First-principles data

crystal & symmetry & functional & result & experiment \\
\hline
CsSnAs & P6₃mc & DFT (r2SCAN) & formation energy -0.48 eV/atom & - \\
MnFeAs & P4/nmm & DFT-PBE & density 7.63 g/cm³; energy above competing phases 20 meV/atom; cohesive energy 4.09 eV/atom; states at Fermi level 0.35 per eV per atom & - \\
Mg4NiSiH4 & Pmm2 & hybrid DFT (HSE06) & theoretical least direct gap 1.22 eV & - \\
Zr₅ZnSb₃ & P6₃/mcm & r²SCAN+rVV10 & formation energy -0.84 eV/atom & - \\
hexagonal Lu(OH)₃ & - & r²SCAN+D4 & volume 8.1 Å³/atom & - \\
KCrF₄ & P4/mbm & r²SCAN+U & magnetic moment 0.00 μB/atom & - \\
3R-AgScO₂ & - & hybrid DFT (HSE06) & theoretical band gap 3.51 eV & optical gap 3.8 eV (powder, diffuse reflectance) \\
KH₄F₅ & I4₁/a & DFT-PBE & volume 13.8 Å³/atom & - \\